{"compound": "Ga3PAsBi", "space_group": "Imm2", "method": "DFT (LDA)", "frequency of the lowest Γ-point optical mode (negative values denote imaginary frequencies) [cm⁻¹]": 48.31}
{"compound": "IrNiGe2", "space_group": "Pmn2_1", "system": "+1% biaxial strain in the (001) plane, other dimensions held", "method": "DFT (PBE)", "remark": "doubtful", "D(E) averaged from about 0.2 eV below to about 0.2 eV above E_F [states/eV per atom]": 0.204}
{"compound": "YSc2N3", "space_group": "P-3m1", "method": "PET-OMAD-S+D3(BJ) (machine-learned potential)", "remark": "without LO-TO splitting", "highest-frequency Γ mode without LO–TO splitting [cm⁻¹]": 650}
{"compound": "Zn2InAlO5", "space_group": "P6_3/mmc", "system": "+2% biaxial strain in the (0001) plane, other dimensions held", "method": "DFT (r2SCAN)", "remark": "without LO-TO splitting", "highest-frequency Γ mode without LO–TO splitting [cm⁻¹]": 734}
{"compound": "RuCoNiSi6", "space_group": "P3m1", "system": "at 3 GPa", "method": "DFT (r2SCAN)", "cell volume per atom [Å^3/atom]": 13.2}
{"compound": "3R-MoS2", "system": "+1% biaxial strain in the (0001) plane, other dimensions held", "expt.": "MoS2 (P63/mmc): electron mass 0.85 m_e (approximate, electron-doped surface layer, density of order 1e13 cm-2, ARPES)", "method": "DFT (PBEsol)", "remark": "doubtful", "m_e* [m₀]": 0.66}
{"compound": "PbCdSSe", "space_group": "R3m", "system": "+1.5% biaxial strain in the (0001) plane", "method": "rev-vdW-DF2", "hole effective mass (harmonic mean over directions) [m₀]": 0.544, "strain energy [meV atom⁻¹]": 3.007, "mean in-plane stress σ_∥ (positive = tensile) [GPa]": 1.392}
{"compound": "SnSe2", "space_group": "Fd-3m", "system": "on the lattice of SnS2", "method": "PBE+D3", "remark": "doubtful", "D(E) averaged from about 0.4 eV below to about 0.4 eV above E_F [states/eV per atom]": 0.201}
{"compound": "PbHgSSe", "space_group": "R3m", "method": "DFT (PBE)", "second-order elastic constant C44 [GPa]": -15.71}
{"compound": "La2C3", "space_group": "I-43d", "system": "-1.6% biaxial strain in the (001) plane", "method": "PET-MAD-S 1.6 (machine-learned potential)", "strain energy [meV atom⁻¹]": 5.421, "mean in-plane stress σ_∥ (positive = tensile) [GPa]": -3.271}
{"compound": "Cd2HgSeTe2", "space_group": "P3m1", "system": "-0.75% biaxial strain in the (0001) plane", "method": "DFT (PBEsol)", "strain energy [meV atom⁻¹]": 0.989, "mean in-plane stress σ_∥ (positive = tensile) [GPa]": -0.575}
{"compound": "Rh", "system": "at 6 GPa", "expt.": "Rh (Fm-3m) at ambient pressure: volume 13.75 Å³/atom (diffraction)", "method": "PET-OMat-S (machine-learned potential)", "cell volume per atom [Å^3/atom]": 13.7}
{"compound": "CuAlCl4", "space_group": "P2/m", "system": "+2.4% uniaxial strain along [100], other dimensions held", "method": "DFT (LDA)", "remark": "doubtful: it includes the strain energy of another functional's geometry", "strain energy [meV atom⁻¹]": 2.586}
{"compound": "Hf2TeSeS2", "system": "sheet, +1.5% biaxial strain in its plane", "method": "rSCAN", "theoretical bandgap energy [eV]": 1.08}
{"compound": "TaV3Si3Ge", "space_group": "Pmm2", "system": "on the lattice of TaTi3Si3Ge", "method": "DFT (PBEsol)", "D(E) averaged from about 0.2 eV below to about 0.2 eV above E_F [states/eV per atom]": 0.799}
{"compound": "YCuV3O8", "space_group": "P3m1", "method": "DFT (r2SCAN)", "maximum spin magnetic moment on a single atom [Bohr magnetons]": 1.080}
{"compound": "Co7GeSi", "space_group": "P3m1", "system": "at 9 GPa", "method": "PW91", "D(E) averaged from about 0.2 eV below to about 0.2 eV above E_F [states/eV per atom]": 1.059, "spin polarization near E_F [%]": -57.53, "maximum spin magnetic moment on a single atom [Bohr magnetons]": 1.532}
{"compound": "LaBiTi2O6", "space_group": "P4/mmm", "system": "at 4 GPa", "method": "DFT (PBEsol)", "a-axis length [Å]": 3.881, "unit-cell parameter c [Å]": 7.874, "density [g/cm³]": 7.554, "mean nearest-neighbour distance [Å]": 2.101, "shortest Ti–neighbor distance in the first coordination shell [Å]": 1.945, "d_max from Ti to its first coordination shell [Å]": 1.987}
{"compound": "ordered WSe0.75Te1.25", "space_group": "Pm", "method": "r²SCAN+D3(BJ)", "cell volume per atom [Å^3/atom]": 24.1}
{"compound": "In6PAs4Sb", "space_group": "Pm", "system": "+2% biaxial strain in the (001) plane, other dimensions held", "method": "DFT (r2SCAN)", "mean nearest-neighbour distance [Å]": 2.660, "shortest As–neighbor distance in the first coordination shell [Å]": 2.646, "d_max from As to its first coordination shell [Å]": 2.739}
{"compound": "GaAlO3", "space_group": "R32", "system": "-1.2% biaxial strain in the (11-20) plane", "method": "DFT (PBEsol)", "remark": "doubtful", "hole effective mass (harmonic mean over directions) [m₀]": 1.557}
{"compound": "AlB3N4", "space_group": "Imm2", "system": "at 1.5 GPa", "method": "GFN1-xTB (tight binding)", "m_e* [m₀]": 0.91}
{"compound": "Bi8Te9", "space_group": "R-3m", "expt.": "formation enthalpy -286.9 kJ/mol, or -0.1749 eV/atom (powder, 298 K, EMF of concentration cells)", "method": "PBE+D3(BJ)", "formation energy from the elements [eV/atom]": -0.21}
{"compound": "hcp Cd", "space_group": "P6_3/mmc", "system": "at 6 GPa", "expt.": "Cd (P63/mmc) at ambient pressure: volume 21.59 Å³/atom (diffraction)", "method": "DFT (LDA)", "cell volume per atom [Å^3/atom]": 19.0}